Computed values

Calculations on In$_{2}$GaAlO$_{6}$ in Cm, no. 8 ((001) biaxial strain, ε = +2%) with SevenNet-0 (machine-learned potential) yield a strain energy of 4.902 meV atom⁻¹ and an avg. in-plane stress (+ = tension) of 3.053 GPa.
Calculations on AlTaSe$_{4}$ in P2/m, no. 10 with PBE+D3(BJ) yield a ρ of 6.605 g/cm3, an average distance from each atom to its closest neighbor of 2.545 Å, a lattice parameter a of 5.944 Å, a b of 3.519 Å, a lattice parameter c of 6.297 Å and a β (conventional cell) of 91.02 deg.
Calculations on orthorhombic RuB$_{2}$ (+1% axial strain in the [001] direction) with GGA-PBEsol yield a volume per atom of 9 Å³/atom. Experimentally, unstrained RuB2 (Pmmn) has a volume of 8.97 Å³/atom (diffraction).
With GGA-PBE, we obtain for Ca$_{3}$Cu$_{2}$O$_{4}$Cl$_{2}$ in I4/mmm, no. 139 (+2.4% axial strain in the [001] direction) a DOS within ~0.4 eV of E$_{F}$ of 0.146 states/eV per atom, a strain energy of 0.151 meV atom⁻¹ and a tension-positive uniaxial stress of 0.342 GPa.
With GGA-PBE, we obtain for SnGeSi$_{4}$N$_{8}$ in Pm, no. 6 ((001) biaxial strain, ε = +1.5%) a directionally averaged hole effective mass (harmonic mean) of 1.232 m₀, a strain energy of 5.234 meV atom⁻¹ and an avg. in-plane stress (+ = tension) of 4.767 GPa.
With GGA-PBE, we obtain for BaSr$_{2}$Hf$_{3}$O$_{9}$ in P$\bar{3}$m1, no. 164 (in the BaSr$_{2}$Ti$_{3}$O$_{9}$ lattice) an average electron effective mass of 0.43 m₀.
Calculations on PtPdNi$_{2}$Si$_{4}$ in Pm, no. 6 ((100) biaxial strain, ε = -1%) with CHGNet 0.3.0 (machine-learned potential) yield a volume per atom of 14 Å³/atom.
With GGA-PBEsol, we obtain for spinel CdGa$_{2}$O$_{4}$ a calculated band gap of 1.7 eV. In the lab, it shows a band gap of 3.5 eV (powder, diffuse reflectance).
Calculations on Na2InClBr2 in P3m1 with GGA-PBEsol yield a volume per atom of 27 Å³/atom.
Calculations on HfZrMoN$_{3}$ in P3m1, no. 156 ((0001) biaxial strain, ε = +2.4%) with GGA-PBE yield a DOS within ~0.4 eV of E$_{F}$ of 0.453 states/eV per atom, a strain energy of 19.18 meV atom⁻¹ and an avg. in-plane stress (+ = tension) of 11.19 GPa.
With MACE-MPA-0+D3(BJ) (machine-learned potential), we obtain for Y$_{2}$Sc$_{4}$InN$_{7}$ in I4mm, no. 107 a K$_{0}$ of 184 GPa.
With GFN1-xTB (tight binding), we obtain for InGa2As3 in P63mc a K$_{0}$ of 60 GPa.
Calculations on AlB$_{3}$N$_{2}$P$_{2}$ in R3m, no. 160 (pressure: 9 GPa) with GFN1-xTB (tight binding) yield an average electron effective mass of 0.36 m₀.
Calculations on LiBO2 in P21/c (-2.25% uniaxial strain along [001]) with revPBE+D3 (remark: doubtful) yield a directionally averaged hole effective mass (harmonic mean) of 2.286 m₀.
With DFT-LDA, we obtain for C in Fd$\bar{3}$m, no. 227 a K$_{0}$ of 463 GPa. Experimentally, it has a bulk modulus of 442 GPa (cubic, 298 K).
With GGA-PBE, we obtain for BaCeO$_{2}$F$_{2}$ in R3m, no. 160 (+1% equibiaxial strain in (10$\bar{1}$0), other strain components zero) an average distance from each atom to its closest neighbor of 2.363 Å, a shortest O–neighbor distance in the first coordination shell of 2.062 Å and a maximum first-shell O–neighbour separation r$_{max}$ of 2.934 Å.
With GGA-PBEsol, we obtain for MgZnSeTe in Pmm2, no. 25 ((001) biaxial strain, ε = +0.5%) an average electron effective mass of 0.14 m₀.
Calculations on Au2BrI in Amm2 (+2% biaxial strain in the (010) plane, other dimensions held) with PBE+D3(BJ) yield an average distance from each atom to its closest neighbor of 2.635 Å, a shortest I–neighbor distance in the first coordination shell of 2.692 Å and a maximum first-shell I–neighbour separation r$_{max}$ of 2.692 Å.
Calculations on NaZn$_{2}$Ga$_{2}$ in I4/mmm, no. 139 with DFT-LDA yield a ρ of 5.547 g/cm3, an average distance from each atom to its closest neighbor of 2.602 Å, a lattice parameter a of 3.960 Å, a lattice parameter c of 11.20 Å and a ⟨d$_{NN}$⟩ (Ga site, 5-fold coordination) of 2.514 Å.
With GGA-PBEsol, we obtain for BAl$_{3}$P$_{2}$As$_{2}$ in P3m1, no. 156 an average electron effective mass of 0.16 m₀.
Calculations on PbSnTe$_{2}$ in P4/mmm, no. 123 with GGA-PBEsol yield a wavenumber of the lowest-lying optical phonon at the Brillouin zone centre (negative if imaginary) of 19.34 cm^-1.
With GGA-PBEsol, we obtain for ordered Hf$_{0.5}$Ti$_{0.5}$Si in P2$_{1}$/m, no. 11 ((100) biaxial strain, ε = +3%) a DOS within ~0.2 eV of E$_{F}$ of 0.302 states/eV per atom, a strain energy of 27.07 meV atom⁻¹ and an avg. in-plane stress (+ = tension) of 8.527 GPa.
Calculations on NbSi$_{3}$C$_{2}$Ge$_{2}$ in P3m1, no. 156 with GGA-PBE yield a DOS within ~0.4 eV of E$_{F}$ of 0.385 states/eV per atom.
With GGA-PBEsol, we obtain for VMo$_{3}$Ge$_{4}$Si$_{4}$ in Imm2, no. 44 ((001) biaxial strain, ε = +1.2%) a DOS within ~0.4 eV of E$_{F}$ of 0.306 states/eV per atom.
Calculations on hcp Ag with MACE-MPA-0 (machine-learned potential) yield a wavenumber of the lowest-lying optical phonon at the Brillouin zone centre (negative if imaginary) of 62.43 cm^-1.
With r²SCAN, we obtain for InSbSe4 in Cmmm a formation enthalpy of -0.1 eV per atom.
With GGA-PBE, we obtain for CuPt-ordered InGaP2 in R3m (+0.75% biaxial strain in the (0001) plane) a wavenumber of the lowest-lying optical phonon at the Brillouin zone centre (negative if imaginary) of 65.07 cm^-1.
Calculations on fluorite-type CoSi2 in Fm-3m with GGA-PBEsol yield a DOS within ~0.2 eV of E$_{F}$ of 0.343 states/eV per atom and an average v$_{F}$ of 7.453 10⁵ m/s.
With PET-MAD-S 1.6 (machine-learned potential), we obtain for InAl2Sb3 in P3m1 a formation enthalpy of -0.2 eV per atom.
With r²SCAN, we obtain for FePtNi in P3m1, no. 156 (-1.5% equibiaxial strain in (0001), other strain components zero) a DOS within ~0.2 eV of E$_{F}$ of 0.751 states/eV per atom, an average v$_{F}$ of 4.503 10⁵ m/s, a spin polarization near the Fermi level of -58.83 % and a largest local magnetic moment (spin contribution) of 3.062 μ_B.
Calculations on Pt$_{3}$Ni$_{3}$Al$_{2}$ in Pmmm, no. 47 ((001) biaxial strain, ε = +0.8%) with GGA-PBE yield a magnetization M of 0.2 Bohr magnetons per atom.
With PBE+U, we obtain for TbMnO3 in Pnma a formation enthalpy of -3.0 eV per atom.